Calculated properties

We ran vdW-DF3-opt2 on KB3O5 (P21/c) and found that its length of lattice vector a is 9.233 Å, its length of lattice vector b is 6.654 Å, its c is 21.039 Å and its β is 94.71 °.
We ran r2SCAN+rVV10 on the silver palladium oxide Ag2PdO2 (Immm) and found that its length of lattice vector a is 2.990 Å, its length of lattice vector b is 4.546 Å and its c is 9.823 Å. Experimentally, it has a = 3.008 Å (X-ray powder diffraction, on the paper's own axes).
When γ-lithium aluminate is calculated with vdW-DF3-opt2, the length of lattice vector a is 5.181 Å and the c is 6.265 Å. When it is measured, a = 5.168, c = 6.256 Å (single crystal, 298 K, single-crystal neutron diffraction).
We ran B3LYP on Pb2NbO2(SeO3)2Cl (P21) (remark: it relaxed far from the starting structure) and found that its length of lattice vector a is 9.114 Å, its length of lattice vector b is 5.514 Å, its c is 11.018 Å and its β is 113.46 °.
We ran SCAN on Sr2ZnSn2OS6 (P-421m) and found that its length of lattice vector a is 9.659 Å and its c is 6.335 Å. As measured, it has a = 9.664, c = 6.33 Å (tetragonal).
We ran RPBE on Cr3B4 (Immm) and found that its length of lattice vector a is 2.954 Å, its length of lattice vector b is 2.939 Å and its c is 13.088 Å. When it is measured, a = 2.952, b = 2.986, c = 13.02 Å (diffraction, on the paper's own axes).
When α-cobalt orthosilicate is calculated with RPBE, the length of lattice vector a is 10.473 Å, the length of lattice vector b is 6.085 Å and the c is 4.872 Å. In experiments on it, a = 10.328, b = 6.019, c = 4.782 Å (diffraction, on the paper's own axes).
We ran DFT-r2SCAN on MgCr2O4 (Fd-3m) and found that its length of lattice vector a is 8.331 Å. When it is measured, a = 8.333 Å (picrochromite, spinel, 299 K, X-ray diffraction).
We ran BEEF-vdW on scandium fluoride (Pm-3m) and found that its length of lattice vector a is 4.085 Å. As measured, it has a = 4.014 Å (295 K, powder X-ray diffraction).
When antifluorite K2O (Fm-3m) is calculated with SCAN, the length of lattice vector a is 6.334 Å. When K2O (Fm-3m) is measured, a = 6.453 Å (fluorite or antifluorite).
We ran HSE06+D3 on matlockite-type barium fluorochloride and found that its length of lattice vector a is 4.347 Å and its c is 7.187 Å. In experiments on it, a = 4.394, c = 7.225 Å (diffraction).
When beta-lithium gallate is calculated with LAK, the length of lattice vector a is 5.441 Å, the length of lattice vector b is 6.380 Å and the c is 5.049 Å. Measurements on it find a = 5.395, b = 6.367, c = 5.005 Å (diffraction, on the paper's own axes).
When α-quartz-type gallium arsenate is calculated with r2SCAN+D3, the length of lattice vector a is 4.951 Å and the c is 11.398 Å. In experiments on it, a = 4.997, c = 11.386 Å (experimental value quoted from Cambon et al.).
We ran DFT-r2SCAN on hemimorphite (Zn4Si2O7(OH)2·H2O) and found that its length of lattice vector a is 8.421 Å, its length of lattice vector b is 10.734 Å and its c is 5.088 Å. In the lab, it shows a = 8.388, b = 10.718, c = 5.131 Å (diffraction, on the paper's own axes).
We ran DFT-HSE06 on o-silicon phosphide and found that its length of lattice vector a is 3.514 Å, its length of lattice vector b is 20.444 Å and its c is 15.588 Å. Experiment gives SiP (Cmc21) a = 3.526, b = 20.563, c = 13.666 Å (293 K, diffraction, on the paper's own axes).
When B-type samarium oxide is calculated with MS2, the length of lattice vector a is 14.151 Å, the length of lattice vector b is 3.599 Å, the c is 8.809 Å and the β is 100.06 °. Experimentally, it has a = 14.16, b = 3.621, c = 8.84 Å (powder X-ray diffraction, on the paper's own axes).
We ran AM05 on tetragonal silver gallium sulfide and found that its length of lattice vector a is 5.666 Å and its c is 10.535 Å. In experiments on it, a = 5.757 Å.
When intermetallic RhSn2 (I4/mcm) is calculated with DFT-PBEsol, the length of lattice vector a is 6.402 Å and the c is 5.670 Å. As measured, it has a = 6.4, c = 5.64 Å (C16, above 500 C form).
When CaTa2O6 (Pnma) is calculated with BLYP, the length of lattice vector a is 11.331 Å, the length of lattice vector b is 7.624 Å and the c is 5.468 Å. When CaTa2O6 (Pnma) is measured, a = 11.068, b = 7.505, c = 5.378 Å (diffraction, on the paper's own axes).
When BaCuB2O5 (C2) is calculated with r2SCAN+D3, the length of lattice vector a is 6.471 Å, the length of lattice vector b is 9.136 Å, the c is 3.963 Å and the β is 96.18 °. In experiments on BaCuB2O5 (C2), a = 6.485, b = 9.165, c = 3.971 Å (on the paper's own axes).
When InSb2S4Cl (C2/m) is calculated with vdW-DF3-opt2, the length of lattice vector a is 19.845 Å, the length of lattice vector b is 3.873 Å, the c is 11.421 Å and the β is 118.36 °. When it is measured, a = 19.877, b = 3.852, c = 11.484 Å (293 K, X-ray diffraction, on the paper's own axes).
We ran LAK on rhombohedral tetracesium lead hexabromide and found that its length of lattice vector a is 13.787 Å and its c is 17.448 Å. When Cs4PbBr6 (R-3c) is measured, a = 13.695, c = 17.303 Å (single crystal, single-crystal X-ray diffraction).
When tetragonal TlInTe2 (I4/mcm) is calculated with MS2, the length of lattice vector a is 8.461 Å and the c is 7.164 Å. When TlInTe2 (I4/mcm) is measured, a = 8.494, c = 7.181 Å (diffraction).
When HgIn2Se4 (I-4) is calculated with DFT-HSE06, the length of lattice vector a is 5.959 Å and the c is 11.699 Å. Experimentally, it has a = 5.764, c = 11.8 Å (defect chalcopyrite, 298 K).